AgCu2PS4 (I-42m), (001) surface by r²SCAN => surface energy 0.4 J m-2
Ga2TeS (P3m1) by r²SCAN => theoretical Kane energy EP of the lowest direct interband transition 1.10 eV
α-Zn3(PO4)2 (C2/c), compare: elements by RPBE => GGA-RPBE atomic volume 14.37 Å3/atom, RPBE enthalpy of formation ΔHf at 0 K -1.809 eV per atom [experimental value: volume 12.80 Å³/atom (diffraction); Zn3(PO4)2 (phase not stated): formation enthalpy -2892 kJ/mol (298 K)]
ZnAlSbTe (Pmm2), wavelength: 355, thickness: 2000, diameter: 80, bias: 5, gap: HSE06, bands: semilocal by HSE06, with r2SCAN's spin-orbit correction => theoretical photodiode Eg 1.21 eV
Sr3GeN3 (R-3) by r²SCAN => mass density 4.73 g/cc, decomposition energy (negative if stable) -2 meV/atom, atomisation energy per atom 4.17 eV per atom
Cs3Bi (Fm-3m) by r2SCAN+rVV10 => cell volume per atom 49 Å3/atom
Hg5Se4S (P3m1), (10-10) facet by r2SCAN+rVV10 => surface energy 0.3 J m-2
Sr2La2Cu3FeO10 (Pbam) by r2SCAN+U => shear modulus of elasticity 65 GPa, modulus of elasticity 170 GPa
Ag2GaBSe4 (I-4) by HSE06 with spin-orbit coupling where it matters, over all directions => average electron effective mass 0.15 m_e
LiZnP (F-43m) by HSEsol => cell volume per atom 15 Å3/atom [experimental value: volume 16.08 Å³/atom (diffraction)]
Tl3NbS4 (I-43m) by r2SCAN+rVV10 => magnetic moment 0.0 μB/atom
YScO3 (P63cm) by r²SCAN => cell volume per atom 13 Å3/atom
MgGeP2 (I-42d) by G0W0 from r2SCAN (with r2SCAN's spin-orbit coupling added) => theoretical Eg,dir − Eg (G0W0+SOC) 0.00 eV
Mn3Pt5 (Cmmm) by r²SCAN => bulk modulus K 200 GPa
MgAl2GeN4 (I-42m) by HSE06 => theoretical bandgap 4.7 eV
Sc3Ti5N8 (R-3m) by r2SCAN with the coupling to phonons => linear specific heat coefficient γel (r2SCAN, incl. any SOC correction) 20.52 mJ/(mol K²)
chalcopyrite ZnSnP2 (I-42d) by r2SCAN+rVV10 => mass density 4.57 g/cc, decomposition energy (negative if stable) -31 meV/atom, atomisation energy per atom 3.32 eV per atom [experimental value: density 4.527 g/cm³ (chalcopyrite, X-ray)]
In2S3 (I41/amd) by r²SCAN => magnetic moment 0.0 μB/atom
Sr2SnBi2 (P4/mbm) by r2SCAN+rVV10 => second-largest principal plasma energy ħω_p as a fraction of the largest 1, solar absorptance αs (flat surface) 48 %, light transmittance τv of a layer of thickness 10 nm under daylight illumination 35 %, plasmonic figure of merit −ε′/ε″ at 1550 nm 0.40, 1550 nm reflectivity 69 %, difference in reflectivity between polarization directions at a wavelength of 1550 nm 31 points
orthorhombic ZnSiN2 by r²SCAN => r2SCAN phonon thermal conductivity in the a direction at 300 K from Boltzmann transport theory 50.73 W/m·K, lattice thermal cond. κ_latt ∥ b (T = 300 K, r2SCAN, Boltzmann eq.) 52.18 W/m·K, lattice thermal conductivity κL in the c direction at 300 K from the phonon BTE with the r2SCAN functional 60.24 W/m·K, cutoff MFP giving half of the total lattice thermal conductivity at 300 K by the BTE with the r2SCAN meta-GGA 701.4 nm, r2SCAN-BTE orientationally averaged lattice thermal conductivity at 300 K in the isotopically pure limit 56.23 W/m·K, 4-phonon to total scattering rate ratio for heat-carrying modes (phonon BTE, r2SCAN, 300 K) 3.6 %
Ta5As4 (I4/m) by r2SCAN+rVV10 => E_f -0.6 eV per atom
MoAl5 (R-3c), (10-14) facet by r²SCAN => surface energy 1.5 J m-2
Ta2MoB2 (P4/mbm) by r²SCAN => cell volume per atom 12 Å3/atom
Rb5CuO2S (P4/mmm) by r2SCAN+rVV10 => cell volume per atom 30 Å3/atom